DFT results

Crystal & Symmetry & System & Method & Result & expt. \\
\hline
Cl$_{6}$NS$_{2}$Sb & Immm, no. 71 & at 4 GPa & HSE06+D3 & cell parameter a 6.726 Å; b lattice parameter 7.586 Å; lattice parameter c 8.679 Å; ρ 3.094 g cm⁻³; ⟨d$_{NN}$⟩ 2.089 Å; smallest first-neighbour distance of antimony 2.336 Å & Cl6NS2Sb (Immm): a = 7.07, b = 7.976, c = 9.299 Å (diffraction, on the paper's own axes) \\
gray As & R-3m & at 1 GPa & r2SCAN+D3(BJ) & volumetric change -2.862 % & - \\
α-Li$_{3}$N & - & - & r2SCAN & median optical excitation energy 4.033 eV; energy difference ΔE with respect to the Pm$\bar{3}$m phase -13.99 meV atom⁻¹ & - \\
Cu$_{2}$LaSi$_{2}$Y & P$\bar{3}$m1, no. 164 & - & SevenNet-0 (machine-learned potential) & lowest ω$_{opt}$(Γ) (< 0 if imaginary) 78.27 cm-1 & - \\